crystal & symmetry & system & functional & remark & result & observed \\
\hline
cubic intermetallic YAuPb & F-43m & - & PET-OMAD-S (machine-learned potential) & - & volume 25.5 Å^3/atom & volume 25.39 Å³/atom (diffraction) \\
rhombohedral scandium indium nitride (ScInN$_{2}$) & R-3m & - & PBEsol & - & bulk modulus 196 GPa & - \\
TaIrCo2 & P4/mmm & - & PBE & without LO-TO splitting & highest optical phonon frequency at Γ 236 cm⁻¹ & - \\
β-lithium antimonide & - & biaxially strained by -1.6% in the (001) plane & LDA & - & electron effective mass m* 0.38 m0 & - \\
MgBNi3 & Pm-3m & - & PET-OMAD-S (machine-learned potential) & - & longitudinal acoustic velocity (polycrystalline average) 6.158 km/s; S-wave velocity of the polycrystalline material 3.137 km/s; Debye temperature from elastic wave velocities 468.5 K & - \\
zinc-blende CdTe & F-43m & - & HSE06 & - & calculated lowest direct band-gap energy E$_{dir}$ 1.439 eV & band gap 1.44 eV \\
trigonal tungsten molybdenum carbide (WMoC) & P3m1 & - & LDA & - & DOS near E$_{F}$ (about ±0.2 eV) 0.452 states/eV per atom; average Fermi velocity 6.701 10⁵ m/s & - \\
fluorite-type AuGa$_{2}$ & - & biaxially strained by +1.5% in the (001) plane & PBEsol & doubtful & energy difference ΔE with respect to the unstrained lattice 2.301 meV/atom & - \\
AlB2-type niobium diboride & P6/mmm & at 4 GPa & LDA (VWN)+SOC & - & calculated energy gap 0.00 eV & NbB2 (P6/mmm) at ambient pressure: band gap 0 eV (a metal, no gap) \\
tetragonal WSiAs & P4/nmm & - & PBEsol & - & ρλ perpendicular to the c-axis 11.41 10⁻¹⁶ Ω m²; ρλ along the c-axis 13.45 10⁻¹⁶ Ω m²; Poisson's ratio (Voigt–Reuss–Hill average) 0.301; longitudinal acoustic velocity (polycrystalline average) 5.347 km/s; S-wave velocity of the polycrystalline material 2.855 km/s; Debye temperature from elastic wave velocities 383.3 K & - \\
wurtzite aluminum nitride & - & -1.2% uniaxial strain parallel to [1-100] & PBE & - & calculated lowest direct band-gap energy E$_{dir}$ 4.084 eV & unstrained AlN (adamantine, P63mc): band gap 6.2 eV (300 K) \\
trigonal beryllium aluminum carbide (BeAl$_{2}$C$_{2}$) & P-3m1 & - & PET-OMat-S (machine-learned potential) & doubtful: the cell is unstable against strain in DFT & c$_{11}$ 316.0 GPa; c$_{12}$ 160.1 GPa; c$_{13}$ 77.70 GPa; c$_{33}$ 202.7 GPa; c$_{44}$ 40.86 GPa & - \\